DFT results

Compound & Space group & Functional & Remark & Average volume per atom [Å³ per atom] & lab value \\
\hline
CrW$_{5}$ & C2/m, monoclinic & GGA-PBEsol & - & 15 & - \\
MoHfV$_{2}$O$_{8}$ & Cmm2, orthorhombic & GGA-PBEsol & - & 11 & - \\
PtSbAs & P2$_{1}$3, cubic & GGA-PBEsol & - & 20 & - \\
Pb$_{2}$AgLiTe$_{2}$F$_{2}$ & P$\bar{4}$m2, tetragonal & PET-MAD-S 1.6 (machine-learned potential) & - & 22 & - \\
In3GaP4 & Pm-3m & optB88-vdW & - & 21 & - \\
anatase TiO$_{2}$ & - & r²SCAN & - & 11 & volume = 12.01 Å³/atom (diffraction) \\
YTe$_{2}$ & P4/nmm, tetragonal & GGA-PBEsol & - & 28 & - \\
CoReSi & P$\bar{6}$2m, hexagonal & GGA-PBEsol & - & 12 & - \\
Pd$_{6}$Ca$_{2}$Sb & C2/m, monoclinic & PET-MAD-S 1.6 (machine-learned potential) & - & 19 & - \\
Al$_{2}$Ni & Immm, orthorhombic & GGA-PBEsol & - & 13 & - \\
PdLaMg$_{2}$ & Cmcm, orthorhombic & PET-MAD-S 1.6 (machine-learned potential) & - & 24 & - \\
Ga$_{6}$Hg$_{3}$AgBa$_{2}$ & P$\bar{6}$m2, hexagonal & r²SCAN & - & 23 & - \\
CaRu$_{2}$BSnSi & P4mm, tetragonal & GGA-PBEsol & - & 16 & - \\
K$_4$ZnSb$_2$ & R$\bar{3}$m, No. 166 & r²SCAN & - & 43 & - \\
PdMoHf$_{4}$ & P4/mmm, tetragonal & r²SCAN & - & 19 & - \\
FeCuS$_{2}$ & I$\bar{4}$2d, tetragonal & PET-OMat-S (machine-learned potential) & not the ground state & 17 & volume = 18.22 Å³/atom (diffraction) \\
CuNaRbSb & P2$_{1}$/m, monoclinic & GGA-PBEsol & - & 29 & - \\
Ni$_{6}$Pt$_{4}$YLa & Immm, orthorhombic & HSE & - & 16 & - \\
In4PAsSb2 & Amm2 & r2SCANh & - & 31 & - \\
BiCu$_{2}$AgSe$_{4}$ & Fmm2, orthorhombic & r2SCAN+D3(BJ)-ATM & - & 25 & - \\
MnV & Pm$\bar{3}$m, cubic & GGA-PBEsol & - & 11 & volume = 12.19 Å³/atom (diffraction) \\
InPdCa$_{4}$ & C2/c, monoclinic & PET-MAD-S 1.6 (machine-learned potential) & - & 30 & - \\
NpSe$_{3}$ & P2$_{1}$/m, monoclinic & r2SCAN+D3(BJ) & - & 27 & - \\
HfNiPdSn & F-43m & GGA-PBEsol & - & 16 & - \\
TlLi$_{2}$I$_{3}$ & P$\bar{4}$m2, tetragonal & r²SCAN & - & 35 & - \\
MgCu5 & R32 & EAM (force field) & - & 14 & - \\
rutile SnO2 & P42/mnm & MACE-MPA-0 (machine-learned potential) & - & 13 & volume = 11.92 Å³/atom (diffraction) \\
YLa$_{7}$Ge$_{3}$Se$_{5}$ & R3m, rhombohedral & PET-OMat-S (machine-learned potential) & - & 29 & - \\
Rh$_{4}$YSm$_{3}$ & Im$\bar{3}$m, cubic & HSE & - & 21 & - \\
Bi$_{2}$Ga & I4/mmm, tetragonal & r²SCAN & - & 28 & - \\
B1 AlN & - & vdW-DF3-opt2 & - & 8 & AlN (P63mc): volume = 10.43 Å³/atom (diffraction) \\
Mo$_{4}$WS$_{5}$Se$_{5}$ & Cm, monoclinic & r2SCAN+D3(BJ) & - & 19 & - \\